First-principles data

trigonal IrNiPtCu3 (space group P3m1), 1 + 1 superlattice; DFT-PBEsol; net magnetic moment: 0.2 μB/atom
FeCo2Mn (space group P4/mmm); DFT-PBE; net magnetic moment: 0.7 μB/atom
orthorhombic FeCoNi (space group Pmm2), 1 + 1 superlattice; DFT-PBE; net magnetic moment: 1.6 μB/atom; vs measured: Fe0.333Co0.333Ni0.333 (alloy, Fm-3m): saturation moment per atom 1.702 μB (5 K, SQUID magnetometry)
WFe2Al (space group Fm-3m); DFT-r2SCAN; net magnetic moment: 0.2 μB/atom
TiCuNiAl (space group P4mm); WC; net magnetic moment: 0.0 μB/atom
cubic Cr2RhCo (space group Fm-3m); DFT (LDA); net magnetic moment: 1.4 μB/atom
FeI2 (ferrous iodide), sheet, two layers, parallel, I over Fe; DFT (LDA); net magnetic moment: 1.3 μB/atom
NiBr2 (nickel(II) bromide), sheet, two layers, turned 180°, Br over a deeper Br; DFT-PBE; net magnetic moment: 0.7 μB/atom
tetragonal CeYCu4Si2Ge2 (space group P4mm), 1 + 1 superlattice; DFT-PBE; net magnetic moment: 0.0 μB/atom
MnFe2Co (space group P-6m2); DFT-r2SCAN; net magnetic moment: 2.7 μB/atom
Ba2TiRuO6 (space group P4/mmm); DFT (LDA); net magnetic moment: 0.0 μB/atom
tetragonal Ti4CoNiCu2 (space group P4mm), 1 + 1 superlattice; DFT-PBEsol; net magnetic moment: 0.1 μB/atom